DFT results

According to LDA, the (010) surface of Ta2O5 (Cmmm) (6.5 Å film) has an ionization potential of 5.94 eV. At the PBEsol level, a neutral O interstitial in TaNbO5 (Pmm2) (28-atom cell, from the pure elements) (remark: doubtful: it includes the strain energy of another functional's geometry) shows a formation energy of 3.12 eV. At the PBEsol level, the B20 MnSi(001) surface (P2₁3, cubic) (8.9 Å thin film) shows a surface energy of 2.47 J/m2. At the PBEsol level, O substituting for N (site 2 of 8) in Ge2SiN4 (Pm) (12.5% O) shows a net spin moment of the cell of 0.954 μB and a largest spin moment on one atom of 0.153 μB. At the HSE06 level, a thin (001)-oriented layer of Sc₂InN₃ (approx. thickness: 10 Å, orientation: {110} (parent cubic basis), substitution: Al for outermost Sc) shows a theoretical smallest direct gap of 0.975 eV. At the r2SCAN level, the BaZnPF(100) surface (P4/nmm, tetragonal) (8.3 Å thin film) shows an electron affinity of 2.42 eV. At the PBEsol level, the NiAs-type CrSb(11-20) surface (8.0 Å thin film) shows a work function of 4.65 eV. At the PBE level, the Y₃Si₂I(11-20) surface (P-3m1, trigonal) (8.3 Å thin film) shows a density of states within about 0.2 eV of the Fermi level of 0.490 states/eV per atom. At the revPBE level, Si₂CGe (Pmn2₁, orthorhombic) shows a theoretical band gap of 0.00 eV. According to PBEsol, HfSiC₂ (Cm, monoclinic) has a volume of 12.7 Å³/atom. At the PBEsol level, SnWO₅ (Cm, monoclinic) shows a lattice constant a of 12.48 Å, a lattice constant b of 7.152 Å, a lattice constant c of 7.154 Å, a density of 7.122 g/cm³, a mean distance to the nearest neighbour of 1.920 Å and a β of the conventional cell of 123.0 °. At the rev-vdW-DF2 level, the NbP₂(100) surface (C2/m, monoclinic) (11.6 Å thin film) shows a surface energy of 2.47 J/m2. According to PBE, YB₁₂ (Fm-3m, cubic) (remark: doubtful) has a density of states within about 0.4 eV of the Fermi level of 0.075 states/eV per atom. At the LDA level, the (001) surface of TiIrSi2 (P21/m) (18.1 Å film) (remark: doubtful: it includes the strain energy of another functional's geometry) shows a surface energy of 2.31 J/m2. At the PBE level, the antifluorite Mg₂Pb(111) surface (4.0 Å thin film) shows a surface energy of 0.46 J/m2. At the PBE+D3(BJ) level, MnS₂ (P-1, triclinic) (remark: without LO-TO splitting) shows a highest zone-center phonon of 507 cm-1. When MnS2 (pyrite, Pa-3) is measured, the highest zone-centre phonon is 480 cm⁻¹ (powder, Raman scattering in diamond anvil cell).